First-principles data

DFT-PBE run on B2 AlPt (Pm-3m), without spin polarization finished: volume = 15 Å³ per atom
DFT-r2SCAN run on cotunnite (PbCl2) (Pnma) finished: volume = 27 Å³ per atom [measured: volume 25.91 Å³/atom (diffraction)]
DFT-r2SCAN run on AlIr2Sc (Fm-3m) finished: volume = 15 Å³ per atom
r²SCAN+U run on Ti2GdLiO6 (Pmn21) finished: volume = 11 Å³ per atom